Computed values

At the r2SCAN level, Au1 Pd1 Pt1 Sn1 (I-4m2, #119) shows a V/N of 17 Å^3/atom. At the r2SCAN level, YAu2Zn2 (I4/mmm) shows a V/N of 19 Å^3/atom. At the r2SCAN level, Mn1 Ru1 Sn4 (I422, #97) shows a V/N of 20 Å^3/atom. According to r²SCAN+U, Fe1 Np1 O5 Sr1 (C2/c, #15) has a V/N of 15 Å^3/atom. At the r2SCAN level, Mn1 Pd4 Sn1 (C2/m, #12) shows a V/N of 16 Å^3/atom. According to r2SCAN, LiAgNpO5 (C2/c) has a V/N of 14 Å^3/atom. At the r2SCAN level, Al1 Hf1 Mo1 Ti1 (P4mm, #99) shows a V/N of 17 Å^3/atom. According to r2SCAN, F3 Li1 Na2 (Immm, #71) has a V/N of 11 Å^3/atom. At the r2SCAN level, MoIrPt2 (Pmm2) shows a V/N of 15 Å^3/atom. At the r2SCAN level, B6 Cr1 Ti2 (P6/mmm, #191) shows a V/N of 8 Å^3/atom. At the r2SCAN level, ordered Hf0.5Ti1.5BiAs (P3m1, #156) shows a V/N of 21 Å^3/atom. At the r²SCAN+rVV10 level, Ga1 La1 Po2 (R-3m, #166) shows a V/N of 36 Å^3/atom. At the r2SCAN level, Hf1 P2 Y1 (R-3m, #166) shows a V/N of 20 Å^3/atom. According to r2SCAN, Hf6FeGa2 (P-62m) has a V/N of 19 Å^3/atom. At the r2SCAN level, Ce1 Ge2 Ir1 Rh1 (P4/nmm, #129) shows a V/N of 18 Å^3/atom. At the r2SCAN level, B1 Be4 (P4/nmm, #129) shows a V/N of 8 Å^3/atom. As measured, B1 Be4 (P4/nmm) has a volume of 8.00 Å³/atom (diffraction). According to r²SCAN+rVV10, Bi2 K3 S6 Tl1 (C2/m, #12) has a V/N of 26 Å^3/atom. According to r2SCAN, Cu6 Mg1 Zn6 (Immm, #71) has a V/N of 13 Å^3/atom. At the r²SCAN+U level, Bi1 Cr2 Ge1 O8 (Cmmm, #65) shows a V/N of 11 Å^3/atom. According to r²SCAN+U, Ac2 Fe1 Mg1 O6 (C2/m, #12) has a V/N of 12 Å^3/atom. At the r²SCAN+rVV10 level, Eu1 Mg1 Rb2 Sb2 (P-4m2, #115) shows a V/N of 38 Å^3/atom. According to r2SCAN, Mn1 N4 Nb2 Sr1 (Cmcm, #63) has a V/N of 12 Å^3/atom. According to r²SCAN+U, Br6 Cs2 Li1 Pu1 (P-3m1, #164) has a V/N of 36 Å^3/atom. According to r²SCAN+rVV10, C4H9NO (P2_1/c, #14) has a V/N of 8 Å^3/atom. Experimentally, it has a volume of 8.71 Å³/atom (150 K, diffraction).